Computed values

crystal  symmetry  system  method  remark  result  measured
cubic CaF2  -  Sc-on-Ca substitution (ScCa)  r²SCAN with HSE06 band edges  -  (+/0) level relative to the valence band maximum 7.59 eV; donor ionization energy (+/0) 1.86 eV; acceptor ionization energy (0/-) 9.39 eV; (0/-) level's depth below the conduction band minimum 0.06 eV  -
Ag2HgGeTe2S2  #5  F-on-S substitution (FS)  DFT-HSE06  -  (+/0) level relative to the valence band maximum 0.86 eV; donor ionization energy (+/0) 0.00 eV  -
KHgCoCl6  C2  -  DFT-HSE06  -  calculated monolayer bandgap Eg 2.53 eV  -
La4Si2O7Se3  #141  N-on-Se substitution (NSe), Wyckoff position 4b at (0, 0.25, 0.38)  r²SCAN with HSE06 band edges  further charges may be stable  luminescence band width at room temperature for capture of an electron by the defect with charge 0 0.50 eV  -
alpha-Al2O3  -  F–Mg defect pair (FO–MgAl)  PBE0  -  (+/0) level relative to the valence band maximum 0.67 eV; (0/2-) level relative to the valence band maximum 8.35 eV  -
m-HfO2  -  S–Sc defect pair (SO–ScHf)  DFT-HSE06  a level of S_O–Sc_Hf may be missing  (3+/+) level relative to the valence band maximum 1.70 eV; (3+/+) level's depth below the conduction band minimum 3.99 eV; (+/-) level relative to the valence band maximum 2.36 eV; (+/-) level's depth below the conduction band minimum 3.33 eV  -
wurtzite ZnO  -  interstitial vanadium diffusion, doubly positive, unpaired electrons: 3  DFT-r2SCAN  In r2SCAN a form with the displaced host atom further from the guest, or the host further rearranged, lies up to 0.2 eV below the lowest compact form; At the lowest form or the saddle a carrier is only weakly bound, and spreads over much of the supercell; this method missed its lab check  energy barrier for diffusion within the (0 0 1) plane 1.04 eV  -
Sr3CaFe4O12  #38  -  DFT-r2SCAN  -  formation energy from the elements -2.3 eV per atom  -
Ca(N3)2  #70  C-on-N substitution (CN), 16g site (0.12, 0.12, 0.5), chemical potentials set by the decomposition products  r²SCAN with HSE06 band edges  further charges may be stable  defect formation energy with EF halfway between the VBM and CBM 1.89 eV  -
Tm4O4(BO3)Cl  P21/c  Cl on O's site, site 4e at 0.18 0.12 0.28  DD-RSH-CAM  4f levels left out  (+/0) level relative to the valence band maximum 6.71 eV; donor ionization energy (+/0) 1.37 eV; acceptor ionization energy (0/-) 6.85 eV; (0/-) level's depth below the conduction band minimum 1.23 eV  -
Sr0.65Ba0.35WO4  #88  disordered solid solution  DFT-HSE06  -  calculated energy gap 6.2 eV  -
alpha-CaAlF5  C2/c  interstitial Ca  r²SCAN with HSE06 band edges  further charges may be stable  ZPL energy for hole capture by the +1 charge state 7.84 eV; structural relaxation energy after a defect of charge +1 captures a hole 1.85 eV; average phonon energy for hole capture in charge state +1 45 meV; lower bound on the electron–phonon coupling strength (Huang–Rhys S) for hole capture at defect charge +1 41.0; classical activation energy for non-radiative capture of a hole by the defect with charge +1 4.86 eV; PL peak position for radiative hole capture by the +1 charge state 6.00 eV  -
BaAgTeF  #129  (101) surface plane, terminated by Te over AgF  r²SCAN+rVV10  -  surface energy σ 0.6 J/m2  -
IrPS  #198  N-on-S substitution (NS)  DFT-HSE06  -  acceptor ionization energy (0/-) 0.60 eV; (0/-) level's depth below the conduction band minimum 2.11 eV  -
BaPdS2  Cmcm  interstitial Ba, in the growth that favours it most  r²SCAN+rVV10 with HSE06 band edges  further charges may be stable  defect formation energy at the valence band maximum (q = +2) 1.30 eV  -
Hg2Cd2ZnTe5  #119  (1110) surface plane, terminated by Hg2Cd2ZnTe5 over Hg2Cd2ZnTe5  r²SCAN+rVV10  -  surface energy σ 0.3 J/m2  -
Cu2InGaS4  #82  Mg-on-Cu substitution (MgCu), Wyckoff position 2c at (0, 0.5, 0.25)  DFT-HSE06  -  (+/0) level relative to the valence band maximum 1.65 eV; donor ionization energy (+/0) 0.02 eV  -
Ti2VC2  C2/m  (101) surface, ending in Ti2VC2 over Ti2VC2  DFT-r2SCAN  -  sphere-integrated magnetic moment of the topmost vanadium atoms 1.00 μB  -
orthorhombic GeS2  Fdd2  interstitial S  r²SCAN+rVV10 with HSE06 band edges  further charges may be stable; From another starting structure this defect rearranged the whole cell, so a lower form exists, its energies are upper limits, and its levels may be wrong  no. of unpaired e⁻ (charge +2) 0.00; no. of unpaired e⁻ (charge +1) 1; no. of unpaired e⁻ (charge 0) 0.00  -
La6BO6N3  #63  (010) surface plane, terminated by 2 O over LaN  DFT-r2SCAN  -  surface energy σ 1.1 J/m2  -
Ni2W(CN)8  #140  neutral N vacancy (VN), nitrogen chemical potential at its upper limit  DFT-r2SCAN  -  formation energy 4.0 eV  -
TiO2-II  -  F-on-O substitution (FO), in the growth regime where the defect forms most readily  r²SCAN with HSE06 band edges  further charges may be stable  defect formation energy at the valence band maximum (q = +1) -3.35 eV; defect formation energy at the valence band maximum (q = 0) 0.43 eV  -
bixbyite Sc2O3  #206  H_i diffusion, singly positive  DFT-HSE06  -  barrier to long-range migration in three dimensions 0.94 eV  -
Ba2SrO3  Immm  self-trapped hole  DFT-r2SCAN  -  stabilisation energy of the self-trapped state 0.09 eV; energy level above the valence band maximum 1.25 eV; lattice distortion energy 1.16 eV  -
Mg6SnO8  Fm-3m  neutral Sn vacancy, Sn-rich  DFT-r2SCAN  -  defect formation energy (no ionic relaxation) 9.99 eV; Δμ_tot 4 μB  -
Ba2Cu2Cd2S5  #12  In-on-Cd substitution (InCd), in the growth regime where the defect forms most readily  r²SCAN with HSE06 band edges  -  defect formation energy at the valence band maximum (q = +1) -0.49 eV; defect formation energy at the valence band maximum (q = -1) 2.61 eV  -
La3Sn  #221  (111) surface plane, terminated by La3Sn over La3Sn  DFT-r2SCAN  -  half the trace of the surface stress tensor (tensile positive) 0.8 N/m  -
TaSe2  #166  (01-111) surface plane, terminated by Se over Se, Ta and Se  r²SCAN+rVV10  -  workfunction 5.1 eV  TaSe2 (P63/mmc): work function 5.5 eV (film, 4 layers, in-situ ultraviolet photoemission)
MgZnSi2As4  #82  -  DFT-r2SCAN  -  atomic volume 22 Å3/atom  -
SrRuO3  Pnma  O migration by the vacancy mechanism, path: the easiest that leads in all three directions  r²SCAN on a learned potential's paths  -  migration energy for three-dimensional diffusion 1.82 eV  -
Sr2ZnBi2  #72  (010) surface plane, terminated by Sr over Bi  r²SCAN+rVV10  -  half the trace of the surface stress tensor (tensile positive) 0.5 N/m  -
Mg4HgS5  R3m  La on Hg's site, in the growth that favours it most  r²SCAN with HSE06 band edges  further charges may be stable  defect formation energy at the valence band maximum (q = +1) 0.25 eV; defect formation energy at the valence band maximum (q = -1) 4.47 eV  -